First-principles data

CaAuLi (Imm2), on the lattice of CaAuAg by HSE06 (remark: without LO-TO splitting) → ω_max(Γ) 335 cm^-1
Al4PAs3 (Pmm2) by PBEsol (remark: without LO-TO splitting) → ω_max(Γ) 413 cm^-1
YKSSe (R3m, rhombohedral) by r2SCAN (remark: without LO-TO splitting) → ω_max(Γ) 259 cm^-1
Al₂In₂NP₃ (Pmm2, orthorhombic), uniaxial [010] strain of -3% by HSE06 (remark: without LO-TO splitting) → ω_max(Γ) 663 cm^-1
Sn₇STe₆ (R3̄m, rhombohedral) by SevenNet-0 (machine-learned potential) (remark: without LO-TO splitting) → ω_max(Γ) 179 cm^-1
chalcopyrite ZnSnAs2 (I-42d), +1% biaxial strain in the (001) plane, other dimensions held by LDA (remark: without LO-TO splitting) → ω_max(Γ) 243 cm^-1
Cu₂NaKSe₂ (P3̄m1, trigonal), -3% equibiaxial strain in (0001) by HSE06 (remark: without LO-TO splitting) → ω_max(Γ) 237 cm^-1
RuCu4 (I4/mmm) by PET-MAD-S 1.6 (machine-learned potential) (remark: without LO-TO splitting) → ω_max(Γ) 239 cm^-1
Pt₃Nb (I4/mmm, tetragonal) by PET-OMat-S (machine-learned potential) (remark: without LO-TO splitting) → ω_max(Γ) 160 cm^-1
ScCo3B2 (P6/mmm), +2% uniaxial strain along [11-20] by PBEsol (remark: without LO-TO splitting) → ω_max(Γ) 683 cm^-1
Pt₂Ge (P6₃/mmc, hexagonal) by r2SCAN (remark: without LO-TO splitting) → ω_max(Γ) 255 cm^-1
PdTa (P4/nmm, tetragonal), uniaxial [100] strain of -1.6% by SevenNet-0 (machine-learned potential) (remark: without LO-TO splitting) → ω_max(Γ) 188 cm^-1
GaZn₂Sr (R3̄m, rhombohedral) by HSE06 (remark: without LO-TO splitting) → ω_max(Γ) 193 cm^-1
rutile MoO2 (P42/mnm) by PBEsol (remark: without LO-TO splitting) → ω_max(Γ) 618 cm^-1; vs experiment: MoO2 (monoclinic, P21/c): highest zone-centre phonon = 740 cm⁻¹ (film, Raman spectroscopy)
Cr3C (Immm) by HSE06 (remark: without LO-TO splitting) → ω_max(Γ) 738 cm^-1
Cu₃GeN (Pm3̄m, cubic) by N12 (remark: without LO-TO splitting) → ω_max(Γ) 491 cm^-1
Sn₈AuCu (C222, orthorhombic) by r2SCAN (remark: without LO-TO splitting) → ω_max(Γ) 143 cm^-1
BiSrBS₄ (C2/m, monoclinic), +2.4% equibiaxial strain in (100) by PBEsol (remark: without LO-TO splitting) → ω_max(Γ) 881 cm^-1
HfTeH2 (Pmn21) by PBEsol (remark: without LO-TO splitting) → ω_max(Γ) 1309 cm^-1
GaIn₃Sb₂As₆ (P3m1, trigonal), with the lattice vectors of In₃GaAl₂As₆ by MACE-MPA-0 (machine-learned potential) (remark: without LO-TO splitting) → ω_max(Γ) 272 cm^-1
InAlRbCsO₄ (P2/m, monoclinic) by r2SCAN (remark: without LO-TO splitting) → ω_max(Γ) 540 cm^-1
Al₃As₂Sb (I4̄m2, tetragonal) by PET-OMat-S+D3(BJ) (machine-learned potential) (remark: without LO-TO splitting) → ω_max(Γ) 373 cm^-1
La2FeCoO6 (R-3) by r2SCAN (remark: without LO-TO splitting) → ω_max(Γ) 650 cm^-1
Ga2AlAs3 (C222) by GFN1-xTB (tight binding) (remark: without LO-TO splitting) → ω_max(Γ) 332 cm^-1